DFT results

compound  symmetry  method  remark  result  lab value
chalcopyrite copper gallium ditelluride  I-42d  r2SCAN meta-GGA  -  r2SCAN phonon thermal conductivity in the a direction at 300 K from Boltzmann transport theory 11.82 W/(m K); κL along b at 300 K (r2SCAN, phonon BTE) 11.82 W/(m K); lattice thermal conductivity κL in the c direction at 300 K from the phonon BTE with the r2SCAN functional 11.90 W/(m K); κ-weighted median phonon MFP (r2SCAN, BTE, 300 K) 174.5 nm; isotope-pure κph at T = 300 K, averaged over directions (BTE, r2SCAN) 12.09 W/(m K); four-phonon (4ph) share of scattering among the phonons responsible for heat transport at 300 K from the Peierls–Boltzmann equation in r2SCAN 14.8 %  thermal conductivity 8 W/(m K) (polycrystal, 295 K, laser flash with Dulong-Petit heat capacity), thermal conductivity 6.7 W/(m K) (300 K, less the electrons' part, lattice part)
tetragonal Cu2ZnO4  I41/amd  r2SCAN meta-GGA  -  r2SCAN phonon thermal conductivity in the a direction at 300 K from Boltzmann transport theory 32.48 W/(m K); κL along b at 300 K (r2SCAN, phonon BTE) 32.48 W/(m K); lattice thermal conductivity κL in the c direction at 300 K from the phonon BTE with the r2SCAN functional 6.99 W/(m K); κ-weighted median phonon MFP (r2SCAN, BTE, 300 K) 50.9 nm; isotope-pure κph at T = 300 K, averaged over directions (BTE, r2SCAN) 24.98 W/(m K); four-phonon (4ph) share of scattering among the phonons responsible for heat transport at 300 K from the Peierls–Boltzmann equation in r2SCAN 6.0 %  -
monoclinic Pb2YSbO6  C2/c  r2SCAN meta-GGA  -  r2SCAN phonon thermal conductivity in the a direction at 300 K from Boltzmann transport theory 1.42 W/(m K); κL along b at 300 K (r2SCAN, phonon BTE) 1.31 W/(m K); lattice thermal conductivity κL in the c direction at 300 K from the phonon BTE with the r2SCAN functional 1.53 W/(m K); κ-weighted median phonon MFP (r2SCAN, BTE, 300 K) 11.3 nm; isotope-pure κph at T = 300 K, averaged over directions (BTE, r2SCAN) 1.44 W/(m K); four-phonon (4ph) share of scattering among the phonons responsible for heat transport at 300 K from the Peierls–Boltzmann equation in r2SCAN 12.8 %  -
LuZnAsO  P4/nmm  r2SCAN meta-GGA  -  r2SCAN phonon thermal conductivity in the a direction at 300 K from Boltzmann transport theory 6.11 W/(m K); κL along b at 300 K (r2SCAN, phonon BTE) 6.11 W/(m K); lattice thermal conductivity κL in the c direction at 300 K from the phonon BTE with the r2SCAN functional 2.23 W/(m K); κ-weighted median phonon MFP (r2SCAN, BTE, 300 K) 12.5 nm; isotope-pure κph at T = 300 K, averaged over directions (BTE, r2SCAN) 4.84 W/(m K); four-phonon (4ph) share of scattering among the phonons responsible for heat transport at 300 K from the Peierls–Boltzmann equation in r2SCAN 9.9 %  -
monoclinic CdGa4O7  C2/c  r2SCAN meta-GGA  -  r2SCAN phonon thermal conductivity in the a direction at 300 K from Boltzmann transport theory 4.78 W/(m K); κL along b at 300 K (r2SCAN, phonon BTE) 4.26 W/(m K); lattice thermal conductivity κL in the c direction at 300 K from the phonon BTE with the r2SCAN functional 6.67 W/(m K); κ-weighted median phonon MFP (r2SCAN, BTE, 300 K) 39.4 nm; isotope-pure κph at T = 300 K, averaged over directions (BTE, r2SCAN) 5.37 W/(m K); four-phonon (4ph) share of scattering among the phonons responsible for heat transport at 300 K from the Peierls–Boltzmann equation in r2SCAN 11.4 %  -
BaY2Te4  Pnma  r2SCAN+rVV10  -  r2SCAN phonon thermal conductivity in the a direction at 300 K from Boltzmann transport theory 1.19 W/(m K); κL along b at 300 K (r2SCAN, phonon BTE) 2.80 W/(m K); lattice thermal conductivity κL in the c direction at 300 K from the phonon BTE with the r2SCAN functional 1.38 W/(m K); κ-weighted median phonon MFP (r2SCAN, BTE, 300 K) 22.6 nm; isotope-pure κph at T = 300 K, averaged over directions (BTE, r2SCAN) 1.81 W/(m K); four-phonon (4ph) share of scattering among the phonons responsible for heat transport at 300 K from the Peierls–Boltzmann equation in r2SCAN 8.5 %  -
wolframite-type ScTaO4  P2/c  r2SCAN meta-GGA  -  r2SCAN phonon thermal conductivity in the a direction at 300 K from Boltzmann transport theory 9.74 W/(m K); κL along b at 300 K (r2SCAN, phonon BTE) 6.75 W/(m K); lattice thermal conductivity κL in the c direction at 300 K from the phonon BTE with the r2SCAN functional 11.86 W/(m K); κ-weighted median phonon MFP (r2SCAN, BTE, 300 K) 41.7 nm; isotope-pure κph at T = 300 K, averaged over directions (BTE, r2SCAN) 9.46 W/(m K); four-phonon (4ph) share of scattering among the phonons responsible for heat transport at 300 K from the Peierls–Boltzmann equation in r2SCAN 3.2 %  -
monoclinic Cu2SiS3  Cc  r2SCAN meta-GGA  -  r2SCAN phonon thermal conductivity in the a direction at 300 K from Boltzmann transport theory 4.85 W/(m K); κL along b at 300 K (r2SCAN, phonon BTE) 4.20 W/(m K); lattice thermal conductivity κL in the c direction at 300 K from the phonon BTE with the r2SCAN functional 4.73 W/(m K); κ-weighted median phonon MFP (r2SCAN, BTE, 300 K) 124.5 nm; isotope-pure κph at T = 300 K, averaged over directions (BTE, r2SCAN) 4.54 W/(m K); four-phonon (4ph) share of scattering among the phonons responsible for heat transport at 300 K from the Peierls–Boltzmann equation in r2SCAN 13.2 %  thermal conductivity 1.2 W/(m K) (low-temperature allotrope, polycrystal, 298 K)
tetragonal BeO (beryllia)  P42/mnm  r2SCAN meta-GGA  -  r2SCAN phonon thermal conductivity in the a direction at 300 K from Boltzmann transport theory 160.73 W/(m K); κL along b at 300 K (r2SCAN, phonon BTE) 160.73 W/(m K); lattice thermal conductivity κL in the c direction at 300 K from the phonon BTE with the r2SCAN functional 296.71 W/(m K); κ-weighted median phonon MFP (r2SCAN, BTE, 300 K) 106.6 nm; isotope-pure κph at T = 300 K, averaged over directions (BTE, r2SCAN) 207.74 W/(m K); four-phonon (4ph) share of scattering among the phonons responsible for heat transport at 300 K from the Peierls–Boltzmann equation in r2SCAN 4.3 %  BeO (P63mc): thermal conductivity 2.5 W/(cm K) (approximate); BeO (bromellite, P63mc): thermal conductivity 370 W/(m K) (in the basal plane)
trigonal GaAlN2  P3m1  r2SCAN meta-GGA  -  r2SCAN phonon thermal conductivity in the a direction at 300 K from Boltzmann transport theory 213.36 W/(m K); κL along b at 300 K (r2SCAN, phonon BTE) 213.36 W/(m K); lattice thermal conductivity κL in the c direction at 300 K from the phonon BTE with the r2SCAN functional 133.16 W/(m K); κ-weighted median phonon MFP (r2SCAN, BTE, 300 K) 529.3 nm; isotope-pure κph at T = 300 K, averaged over directions (BTE, r2SCAN) 200.08 W/(m K); four-phonon (4ph) share of scattering among the phonons responsible for heat transport at 300 K from the Peierls–Boltzmann equation in r2SCAN 3.0 %  -
HP-clinoenstatite magnesium metasilicate  -  r2SCAN meta-GGA  -  r2SCAN phonon thermal conductivity in the a direction at 300 K from Boltzmann transport theory 10.29 W/(m K); κL along b at 300 K (r2SCAN, phonon BTE) 9.56 W/(m K); lattice thermal conductivity κL in the c direction at 300 K from the phonon BTE with the r2SCAN functional 16.32 W/(m K); κ-weighted median phonon MFP (r2SCAN, BTE, 300 K) 34.6 nm; isotope-pure κph at T = 300 K, averaged over directions (BTE, r2SCAN) 12.77 W/(m K); four-phonon (4ph) share of scattering among the phonons responsible for heat transport at 300 K from the Peierls–Boltzmann equation in r2SCAN 6.0 %  MgSiO3 (enstatite, Pbca): thermal conductivity 4.5 W/(m K) (298 K, average of literature measurements, mostly 20-35 C), thermal conductivity 4.34 W/(m K) (293 K)
monoclinic BiScO4  P2/c  r2SCAN meta-GGA  -  r2SCAN phonon thermal conductivity in the a direction at 300 K from Boltzmann transport theory 11.57 W/(m K); κL along b at 300 K (r2SCAN, phonon BTE) 10.10 W/(m K); lattice thermal conductivity κL in the c direction at 300 K from the phonon BTE with the r2SCAN functional 12.38 W/(m K); κ-weighted median phonon MFP (r2SCAN, BTE, 300 K) 82.6 nm; isotope-pure κph at T = 300 K, averaged over directions (BTE, r2SCAN) 11.36 W/(m K); four-phonon (4ph) share of scattering among the phonons responsible for heat transport at 300 K from the Peierls–Boltzmann equation in r2SCAN 3.0 %  -
monoclinic BeSiAsP  Cc  r2SCAN+rVV10  -  r2SCAN phonon thermal conductivity in the a direction at 300 K from Boltzmann transport theory 77.49 W/(m K); κL along b at 300 K (r2SCAN, phonon BTE) 77.12 W/(m K); lattice thermal conductivity κL in the c direction at 300 K from the phonon BTE with the r2SCAN functional 82.63 W/(m K); κ-weighted median phonon MFP (r2SCAN, BTE, 300 K) 583.1 nm; isotope-pure κph at T = 300 K, averaged over directions (BTE, r2SCAN) 79.29 W/(m K); four-phonon (4ph) share of scattering among the phonons responsible for heat transport at 300 K from the Peierls–Boltzmann equation in r2SCAN 5.0 %  -
tetragonal HgCd2Zn2Se5  I-4m2  r2SCAN meta-GGA  -  r2SCAN phonon thermal conductivity in the a direction at 300 K from Boltzmann transport theory 1.51 W/(m K); κL along b at 300 K (r2SCAN, phonon BTE) 1.51 W/(m K); lattice thermal conductivity κL in the c direction at 300 K from the phonon BTE with the r2SCAN functional 0.53 W/(m K); κ-weighted median phonon MFP (r2SCAN, BTE, 300 K) 7.9 nm; isotope-pure κph at T = 300 K, averaged over directions (BTE, r2SCAN) 1.21 W/(m K); four-phonon (4ph) share of scattering among the phonons responsible for heat transport at 300 K from the Peierls–Boltzmann equation in r2SCAN 30.0 %  -
ScGa3N4  Cm  r2SCAN meta-GGA  -  r2SCAN phonon thermal conductivity in the a direction at 300 K from Boltzmann transport theory 60.91 W/(m K); κL along b at 300 K (r2SCAN, phonon BTE) 81.43 W/(m K); lattice thermal conductivity κL in the c direction at 300 K from the phonon BTE with the r2SCAN functional 58.17 W/(m K); κ-weighted median phonon MFP (r2SCAN, BTE, 300 K) 157.0 nm; isotope-pure κph at T = 300 K, averaged over directions (BTE, r2SCAN) 69.70 W/(m K); four-phonon (4ph) share of scattering among the phonons responsible for heat transport at 300 K from the Peierls–Boltzmann equation in r2SCAN 3.0 %  -
tetragonal LiCd2InTe4  I-42m  r2SCAN+rVV10  -  r2SCAN phonon thermal conductivity in the a direction at 300 K from Boltzmann transport theory 3.48 W/(m K); κL along b at 300 K (r2SCAN, phonon BTE) 3.48 W/(m K); lattice thermal conductivity κL in the c direction at 300 K from the phonon BTE with the r2SCAN functional 3.65 W/(m K); κ-weighted median phonon MFP (r2SCAN, BTE, 300 K) 126.8 nm; isotope-pure κph at T = 300 K, averaged over directions (BTE, r2SCAN) 3.58 W/(m K); four-phonon (4ph) share of scattering among the phonons responsible for heat transport at 300 K from the Peierls–Boltzmann equation in r2SCAN 26.8 %  -
tetragonal CsBe4P3  P4/mmm  r2SCAN+rVV10  -  r2SCAN phonon thermal conductivity in the a direction at 300 K from Boltzmann transport theory 14.07 W/(m K); κL along b at 300 K (r2SCAN, phonon BTE) 14.07 W/(m K); lattice thermal conductivity κL in the c direction at 300 K from the phonon BTE with the r2SCAN functional 3.67 W/(m K); κ-weighted median phonon MFP (r2SCAN, BTE, 300 K) 14.4 nm; isotope-pure κph at T = 300 K, averaged over directions (BTE, r2SCAN) 10.60 W/(m K); four-phonon (4ph) share of scattering among the phonons responsible for heat transport at 300 K from the Peierls–Boltzmann equation in r2SCAN 10.1 %  -
tetragonal BaTe3 (barium tritelluride)  P-421m  r2SCAN+rVV10  -  r2SCAN phonon thermal conductivity in the a direction at 300 K from Boltzmann transport theory 0.77 W/(m K); κL along b at 300 K (r2SCAN, phonon BTE) 0.77 W/(m K); lattice thermal conductivity κL in the c direction at 300 K from the phonon BTE with the r2SCAN functional 0.96 W/(m K); κ-weighted median phonon MFP (r2SCAN, BTE, 300 K) 8.1 nm; isotope-pure κph at T = 300 K, averaged over directions (BTE, r2SCAN) 0.84 W/(m K); four-phonon (4ph) share of scattering among the phonons responsible for heat transport at 300 K from the Peierls–Boltzmann equation in r2SCAN 9.4 %  -
orthorhombic Mg2GaAsN4  Pmn21  r2SCAN meta-GGA  -  r2SCAN phonon thermal conductivity in the a direction at 300 K from Boltzmann transport theory 66.68 W/(m K); κL along b at 300 K (r2SCAN, phonon BTE) 45.60 W/(m K); lattice thermal conductivity κL in the c direction at 300 K from the phonon BTE with the r2SCAN functional 65.06 W/(m K); κ-weighted median phonon MFP (r2SCAN, BTE, 300 K) 283.5 nm; isotope-pure κph at T = 300 K, averaged over directions (BTE, r2SCAN) 61.25 W/(m K); four-phonon (4ph) share of scattering among the phonons responsible for heat transport at 300 K from the Peierls–Boltzmann equation in r2SCAN 2.1 %  -
kesterite Ag2ZnSiSe4  -  r2SCAN meta-GGA  -  r2SCAN phonon thermal conductivity in the a direction at 300 K from Boltzmann transport theory 0.60 W/(m K); κL along b at 300 K (r2SCAN, phonon BTE) 0.60 W/(m K); lattice thermal conductivity κL in the c direction at 300 K from the phonon BTE with the r2SCAN functional 0.45 W/(m K); κ-weighted median phonon MFP (r2SCAN, BTE, 300 K) 4.5 nm; isotope-pure κph at T = 300 K, averaged over directions (BTE, r2SCAN) 0.56 W/(m K); four-phonon (4ph) share of scattering among the phonons responsible for heat transport at 300 K from the Peierls–Boltzmann equation in r2SCAN 32.8 %  -
monoclinic GaNbO4 (gallium orthoniobate)  C2/m  r2SCAN meta-GGA  -  r2SCAN phonon thermal conductivity in the a direction at 300 K from Boltzmann transport theory 7.40 W/(m K); κL along b at 300 K (r2SCAN, phonon BTE) 11.15 W/(m K); lattice thermal conductivity κL in the c direction at 300 K from the phonon BTE with the r2SCAN functional 7.91 W/(m K); κ-weighted median phonon MFP (r2SCAN, BTE, 300 K) 46.2 nm; isotope-pure κph at T = 300 K, averaged over directions (BTE, r2SCAN) 8.84 W/(m K); four-phonon (4ph) share of scattering among the phonons responsible for heat transport at 300 K from the Peierls–Boltzmann equation in r2SCAN 5.7 %  -
monoclinic MgGeO3 (magnesium metagermanate)  P21/c  r2SCAN meta-GGA  -  r2SCAN phonon thermal conductivity in the a direction at 300 K from Boltzmann transport theory 8.36 W/(m K); κL along b at 300 K (r2SCAN, phonon BTE) 7.01 W/(m K); lattice thermal conductivity κL in the c direction at 300 K from the phonon BTE with the r2SCAN functional 10.13 W/(m K); κ-weighted median phonon MFP (r2SCAN, BTE, 300 K) 58.8 nm; isotope-pure κph at T = 300 K, averaged over directions (BTE, r2SCAN) 8.42 W/(m K); four-phonon (4ph) share of scattering among the phonons responsible for heat transport at 300 K from the Peierls–Boltzmann equation in r2SCAN 3.5 %  -
TmGaO3  P63cm  r2SCAN meta-GGA  -  r2SCAN phonon thermal conductivity in the a direction at 300 K from Boltzmann transport theory 14.42 W/(m K); κL along b at 300 K (r2SCAN, phonon BTE) 14.42 W/(m K); lattice thermal conductivity κL in the c direction at 300 K from the phonon BTE with the r2SCAN functional 17.66 W/(m K); κ-weighted median phonon MFP (r2SCAN, BTE, 300 K) 144.3 nm; isotope-pure κph at T = 300 K, averaged over directions (BTE, r2SCAN) 15.61 W/(m K); four-phonon (4ph) share of scattering among the phonons responsible for heat transport at 300 K from the Peierls–Boltzmann equation in r2SCAN 4.0 %  -
Fe2TiSi  Fm-3m  r2SCAN meta-GGA  -  r2SCAN phonon thermal conductivity in the a direction at 300 K from Boltzmann transport theory 78.58 W/(m K); κL along b at 300 K (r2SCAN, phonon BTE) 78.58 W/(m K); lattice thermal conductivity κL in the c direction at 300 K from the phonon BTE with the r2SCAN functional 78.58 W/(m K); κ-weighted median phonon MFP (r2SCAN, BTE, 300 K) 55.4 nm; isotope-pure κph at T = 300 K, averaged over directions (BTE, r2SCAN) 99.07 W/(m K); four-phonon (4ph) share of scattering among the phonons responsible for heat transport at 300 K from the Peierls–Boltzmann equation in r2SCAN 7.0 %  -
orthorhombic K2MnSe2  Ibam  r2SCAN+rVV10  without scattering by spins  r2SCAN phonon thermal conductivity in the a direction at 300 K from Boltzmann transport theory 1.24 W/(m K); κL along b at 300 K (r2SCAN, phonon BTE) 0.80 W/(m K); lattice thermal conductivity κL in the c direction at 300 K from the phonon BTE with the r2SCAN functional 2.00 W/(m K); isotope-pure κph at T = 300 K, averaged over directions (BTE, r2SCAN) 1.36 W/(m K); max. principal κL (300 K, BTE, r2SCAN) 2.00 W/(m K)  -
tetragonal MgZnS2  P-4m2  r2SCAN+rVV10  -  r2SCAN phonon thermal conductivity in the a direction at 300 K from Boltzmann transport theory 19.18 W/(m K); κL along b at 300 K (r2SCAN, phonon BTE) 19.18 W/(m K); lattice thermal conductivity κL in the c direction at 300 K from the phonon BTE with the r2SCAN functional 15.45 W/(m K); κ-weighted median phonon MFP (r2SCAN, BTE, 300 K) 104.5 nm; isotope-pure κph at T = 300 K, averaged over directions (BTE, r2SCAN) 18.85 W/(m K); four-phonon (4ph) share of scattering among the phonons responsible for heat transport at 300 K from the Peierls–Boltzmann equation in r2SCAN 10.0 %  -
MgGeP2  I-42d  r2SCAN meta-GGA  -  r2SCAN phonon thermal conductivity in the a direction at 300 K from Boltzmann transport theory 22.56 W/(m K); κL along b at 300 K (r2SCAN, phonon BTE) 22.56 W/(m K); lattice thermal conductivity κL in the c direction at 300 K from the phonon BTE with the r2SCAN functional 25.80 W/(m K); κ-weighted median phonon MFP (r2SCAN, BTE, 300 K) 194.6 nm; isotope-pure κph at T = 300 K, averaged over directions (BTE, r2SCAN) 24.97 W/(m K); four-phonon (4ph) share of scattering among the phonons responsible for heat transport at 300 K from the Peierls–Boltzmann equation in r2SCAN 6.4 %  -
PtAlO4  I41md  r2SCAN meta-GGA  without scattering by electrons or spins  r2SCAN phonon thermal conductivity in the a direction at 300 K from Boltzmann transport theory 40.09 W/(m K); κL along b at 300 K (r2SCAN, phonon BTE) 40.09 W/(m K); lattice thermal conductivity κL in the c direction at 300 K from the phonon BTE with the r2SCAN functional 43.92 W/(m K); isotope-pure κph at T = 300 K, averaged over directions (BTE, r2SCAN) 41.68 W/(m K); max. principal κL (300 K, BTE, r2SCAN) 43.92 W/(m K)  -
orthorhombic Hf3WN6  Cmc21  r2SCAN meta-GGA  -  r2SCAN phonon thermal conductivity in the a direction at 300 K from Boltzmann transport theory 6.48 W/(m K); κL along b at 300 K (r2SCAN, phonon BTE) 4.14 W/(m K); lattice thermal conductivity κL in the c direction at 300 K from the phonon BTE with the r2SCAN functional 7.21 W/(m K); κ-weighted median phonon MFP (r2SCAN, BTE, 300 K) 40.0 nm; isotope-pure κph at T = 300 K, averaged over directions (BTE, r2SCAN) 5.96 W/(m K); four-phonon (4ph) share of scattering among the phonons responsible for heat transport at 300 K from the Peierls–Boltzmann equation in r2SCAN 4.0 %  -
orthorhombic Ba3TaSb3O  Pnma  r2SCAN+rVV10  -  r2SCAN phonon thermal conductivity in the a direction at 300 K from Boltzmann transport theory 2.38 W/(m K); κL along b at 300 K (r2SCAN, phonon BTE) 1.80 W/(m K); lattice thermal conductivity κL in the c direction at 300 K from the phonon BTE with the r2SCAN functional 0.94 W/(m K); κ-weighted median phonon MFP (r2SCAN, BTE, 300 K) 20.0 nm; isotope-pure κph at T = 300 K, averaged over directions (BTE, r2SCAN) 1.73 W/(m K); four-phonon (4ph) share of scattering among the phonons responsible for heat transport at 300 K from the Peierls–Boltzmann equation in r2SCAN 6.0 %  -
NaBaP  P-62m  r2SCAN meta-GGA  -  r2SCAN phonon thermal conductivity in the a direction at 300 K from Boltzmann transport theory 1.81 W/(m K); κL along b at 300 K (r2SCAN, phonon BTE) 1.81 W/(m K); lattice thermal conductivity κL in the c direction at 300 K from the phonon BTE with the r2SCAN functional 2.50 W/(m K); κ-weighted median phonon MFP (r2SCAN, BTE, 300 K) 28.1 nm; isotope-pure κph at T = 300 K, averaged over directions (BTE, r2SCAN) 2.04 W/(m K); four-phonon (4ph) share of scattering among the phonons responsible for heat transport at 300 K from the Peierls–Boltzmann equation in r2SCAN 6.9 %  -
orthorhombic La3GaTe6  Cmc21  r2SCAN+rVV10  -  r2SCAN phonon thermal conductivity in the a direction at 300 K from Boltzmann transport theory 1.62 W/(m K); κL along b at 300 K (r2SCAN, phonon BTE) 1.34 W/(m K); lattice thermal conductivity κL in the c direction at 300 K from the phonon BTE with the r2SCAN functional 1.46 W/(m K); κ-weighted median phonon MFP (r2SCAN, BTE, 300 K) 54.2 nm; isotope-pure κph at T = 300 K, averaged over directions (BTE, r2SCAN) 1.48 W/(m K); four-phonon (4ph) share of scattering among the phonons responsible for heat transport at 300 K from the Peierls–Boltzmann equation in r2SCAN 5.2 %  -